Simulation summary

## (112) ZrMoAl6 surface [P4/mmm], sites: 1
RPA, on RPBE's structures results
ΔE_H* (RPA): -0.62 eV

## Sr24MgIr7O48 [P-1]
r²SCAN results
mean atomic volume: 14.2 A^3/atom

## BiSc3Te2 [Immm]
r²SCAN results
equilibrium crystal shape (ECS) elongation: 1.02
particle flatness (Wulff model): 1.001
average surface energy γ_avg of the Wulff particle: 0.38 J/m²
formation energy of a 5 nm nanoparticle: -1.043 eV per atom
Wulff crystal sphericity: 0.81

## YMoN2 [P-1]
r²SCAN results
density: 7.38 g/cm³
decomposition energy ΔEd (compound minus competing phases): 139 meV atom⁻¹
E_coh per atom: 6.01 eV per atom

## Sr2Ge [Pnma], (001) surface
HSE06, as a correction to r2SCAN+rVV10 results
remark: about 0.5 eV less on a face of like energy
HSE06 ionization potential of the most stable surface: 2.44 eV
electron affinity (EA) from the HSE06 hybrid functional: 1.70 eV

## (100) GeSiSe3 surface [P21/c]
DD-RSH-CAM, as a correction to r2SCAN+rVV10 results
ionization energy (IE) calculated with the DD-RSH-CAM hybrid functional: 5.90 eV
electron affinity χ calculated with DD-RSH-CAM: 3.58 eV

## lithium cyanamide [I4/mmm]
r2SCAN+rVV10, without spin-orbit coupling, over all directions results
conduction-band effective mass: 0.73 m_0

## (210) Rh2Ge surface [Pnma], slab: large
BEEF-vdW, on RPBE's structures results
ΔE_ads of O* (DFT, BEEF-vdW): 0.82 eV
BEEF-vdW-computed energy of adsorption for OH: 0.24 eV
ΔE_O* − ΔE_OH* (BEEF-vdW): 0.58 eV

## Y2Pt2In [P4/mbm], neutral Y vacancy defect, at the Y-rich extreme
r²SCAN results
energy of formation: 3.99 eV

## Ta5W11 [Pm]
r2SCAN+rVV10 results
net magnetization: 0.00 μ_B/atom

## (101) TaPt surface [P4/mmm]
r²SCAN results
γ_surf: 2.34 J/m²

## Ca2Hf7O16 [R-3]
r²SCAN results
net magnetization: 0.00 μ_B/atom

## Mn2Pd3 [I4/mmm]
r²SCAN results
mean atomic volume: 14.8 A^3/atom

## (11-2) HfTi5N4 surface [C2/m]
r2SCAN+rVV10 results
work function φ: 3.31 eV

## CrI2Cl [C2/m]
r2SCAN+rVV10 results
mean atomic volume: 31.2 A^3/atom

## NbNi4 [I4/m]
r²SCAN results
density: 9.26 g/cm³
decomposition energy ΔEd (compound minus competing phases): 54 meV atom⁻¹
E_coh per atom: 5.18 eV per atom
electronic density of states at the Fermi level N(EF): 1.13 per eV per atom

## Ra5Rh14B10 [Fmmm], (117) surface
r²SCAN results
work function φ: 2.17 eV

## Sn5Se7 [C2/m]
GGA-PBEsol results
incompressibility: 39 GPa

## ilmenite-type zinc metastannate
r2SCAN+rVV10 results
density: 6.81 g/cm³
decomposition energy ΔEd (compound minus competing phases): 47 meV atom⁻¹
E_coh per atom: 4.49 eV per atom

## Li4WO5 [I4]
an optimally tuned hybrid with spin-orbit coupling results
calculated electronic band gap: 5.62 eV
observed: Li4WO5 (P-1): band gap = 4.12 eV (powder, UV-Vis diffuse reflectance)

## Ti3InN [Pm-3m], (100) surface
PET-MAD, on structures that it relaxed and DFT didn't results
remark: on the Ti2N side of (100), O next to Ti, H to N
MLIP energy of adjacent coadsorbed H2O fragments (MLIP-relaxed structures): -1.74 eV

## CaMg2N2 [P-3m1]
HSE06 results
calculated Eg^dir: 3.25 eV
observed: band gap = 3.25 eV (powder, optical reflectance)

## Sc2BiTe [Pbcm]
GGA-PBEsol results
mean atomic volume: 25.8 A^3/atom

## (010) TbFe6Ga6 surface [Immm]
r²SCAN results
r2SCAN E_ads(H2O, molecular): -0.98 eV